DFT results

When BaTiO3 [#99] is calculated with GGA-PBEsol, the E_form is -3.22 eV atom⁻¹. Experiment gives BaTiO3 (α) a formation enthalpy of -1651.8 kJ/mol (298 K).
We ran r²SCAN on ZnAs2 [I4122] and found that its E_form is -0.14 eV atom⁻¹. When ZnAs2 (P21/c) is measured, the formation enthalpy is -73.61 kJ/mol (emf of a molten-salt cell).
When NaSi2BO6 [#88] is calculated with r²SCAN, the E_form is -2.78 eV atom⁻¹.
When Cs2Nb3Sn5Br [#166] is calculated with r²SCAN, the E_form is -0.44 eV atom⁻¹.